[hybrid DFT (HSE06)] PbAt2, freestanding sheet, bilayer, 180° twist, At on top of Pb: electron affinity = 3.76 eV
[DFT (r2SCAN)] fluorite-type SnO2: shear modulus (Hill average) = 68.20 GPa, Young's modulus (Hill average) = 186.0 GPa, elastic constant C11 = 558.2 GPa, elastic constant C12 = 62.67 GPa, elastic constant C44 = 17.00 GPa, Poisson's ratio (Hill average) = 0.364 [experiment: SnO2 (P42/mnm): shear modulus = 98 GPa (polycrystal, 293 K), Young's modulus = 263 GPa (298 K), Poisson's ratio = 0.29 (single crystal, Voigt-Reuss-Hill average of ultrasonic elastic constants)]
[DFT (PBEsol)] WCr2 in Fd-3m, #227: density of states within about 0.4 eV of the Fermi level = 1.311 states/eV per atom
[hybrid DFT (HSE06)] YSiGe in P6/mmm, #191, SL with (m, n) = (3, 3): volume = 20.4 Å³ per atom
[WC] Zr6Ga2CN in C2/m, #12, SL with (m, n) = (1, 1) (remark: doubtful: it includes the strain energy of another functional's geometry): energy of formation = -1.01 eV per atom
[BEEF-vdW] Hf2Sc4CuAu in Pmmm, #47, SL with (m, n) = (1, 1): density of states within about 0.4 eV of the Fermi level = 1.161 states/eV per atom
[DFT (PBEsol)] FeCoZnSi in Pmma, 2 + 2 superlattice: energy of formation = -0.36 eV per atom
[optPBE-vdW] Ag2ZnGeTe4 in I-4, #82: volume = 31.9 Å³ per atom
[DFT (r2SCAN)] CoNiPdInSb in Pmc21, #26, SL with (m, n) = (2, 2): density of states within about 0.4 eV of the Fermi level = 0.684 states/eV per atom, spin polarisation near the Fermi level = -23.50 %
[DFT (r2SCAN)] WGe2 in I4/mmm, #139: lattice constant a = 3.324 Å, lattice constant c = 8.181 Å, density = 12.09 g/cm³, mean distance to the nearest neighbour = 2.671 Å, mean distance from W to its 10 nearest neighbours = 2.712 Å [experiment: a = 3.32, c = 8.192 Å (β, MoSi2 type, synthesised at high pressure), density = 12.1 g/cm³ (MoSi2 type, X-ray density, Ge-rich limit of homogeneity range, X-ray powder diffraction)]
[DFT (PBEsol)] MgLaNdCoCd in Pmmm, #47, SL with (m, n) = (1, 1): net moment = 0.70 μB per atom
[DFT (r2SCAN)] RhBiS in P213, #198: volume = 19.7 Å³ per atom